First-principles data

* ordered Zr₀.₂₅Hf₀.₇₅Si₀.₅Ge₀.₅ (space group Pm, no. 6): SevenNet-l3i5 (machine-learned potential) mean atomic volume 18.0 Å^3/atom
* NiAs-type palladium monoantimonide, at 1 GPa: PET-OMAD-S (machine-learned potential) mean atomic volume 20.0 Å^3/atom; vs measured: PdSb (P63/mmc) at ambient pressure: volume 20.10 Å³/atom (diffraction)
* Ta₃CN₂ (space group Amm2, no. 38), +1.5% biaxial strain in the (010) plane: PET-OMAD-S (machine-learned potential) mean atomic volume 11.7 Å^3/atom
* Co₂Pd (space group Immm, no. 71), -3% biaxial strain in the (001) plane: SevenNet-0 (machine-learned potential) (remark: doubtful: it relaxed to a cell whose proportions differ from the given one's by over 8%) mean atomic volume 12.5 Å^3/atom
* InBNAs (space group P-6m2): vdW-DF-cx mean atomic volume 18.0 Å^3/atom
* Ni2MnIn (space group Fm-3m), -1.6% biaxial strain in the (001) plane: DFT-PBE mean atomic volume 13.8 Å^3/atom; vs measured: unstrained Ni2MnIn (Fm-3m): volume 14.01 Å³/atom (diffraction)
* MnFe₂Co (space group P-6m2, no. 187): MEAM (force field) mean atomic volume 11.7 Å^3/atom
* Ga7AlSb8 (space group P-4m2): DFT-PBEsol mean atomic volume 28.6 Å^3/atom
* CdPbO2 (space group P4mm): rev-vdW-DF2 mean atomic volume 17.6 Å^3/atom
* TaNiSi₂ (space group Pmn2₁, no. 31): DFT-r2SCAN mean atomic volume 13.1 Å^3/atom
* Si2TiO6 (space group P-3m1): SevenNet-0 (machine-learned potential) mean atomic volume 8.5 Å^3/atom
* ordered In₀.₅Ga₀.₅N (space group P3m1, no. 156): GFN1-xTB (tight binding) mean atomic volume 15.0 Å^3/atom
* rock salt titanium(III) nitride (space group Fm-3m, no. 225): GFN1-xTB (tight binding) mean atomic volume 9.2 Å^3/atom; vs measured: volume 9.51 Å³/atom (diffraction)
* ordered Ta₀.₅Nb₀.₅C (space group P-6m2, no. 187), at 10 GPa: PET-OMAD-S (machine-learned potential) mean atomic volume 12.4 Å^3/atom
* BaSrTi2O6 (space group I4mm): PET-OMat-S (machine-learned potential) mean atomic volume 12.9 Å^3/atom
* Fe₅B₂P (space group I4/mcm, no. 140), +4.5% biaxial strain in the (001) plane: PET-OMat-S (machine-learned potential) mean atomic volume 9.9 Å^3/atom; vs measured: unstrained Fe5B2P (I4/mcm): volume 9.70 Å³/atom (diffraction)
* Sn₃SiGe₅C₉ (space group P31m, no. 157), +1% biaxial strain in the (0001) plane: SevenNet-0 (machine-learned potential) mean atomic volume 13.7 Å^3/atom
* TiVC₂ (space group R-3m, no. 166): DFT-PBEsol mean atomic volume 9.3 Å^3/atom
* Hf₂Pb₃C₃Sn₂ (space group R3m, no. 160), at 6 GPa: PET-OMAD-S (machine-learned potential) mean atomic volume 19.6 Å^3/atom
* CuVSSe (space group Pmm2, no. 25), -1% biaxial strain in the (001) plane: PET-OMat-S (machine-learned potential) mean atomic volume 20.4 Å^3/atom
* cassiterite (tin(IV) oxide): PBE+D3 mean atomic volume 12.8 Å^3/atom; vs measured: volume 11.92 Å³/atom (diffraction)
* NaYAsBr (space group R3m, no. 160), +1% biaxial strain in the (0001) plane: DFT-PBE mean atomic volume 28.4 Å^3/atom
* CdZnTe2 (space group Cm), +3% biaxial strain in the (001) plane: DFT-r2SCAN mean atomic volume 32.7 Å^3/atom
* Nb2Ti3N5 (space group I4/mmm), +1% uniaxial strain along [100]: PET-OMat-S (machine-learned potential) mean atomic volume 10.3 Å^3/atom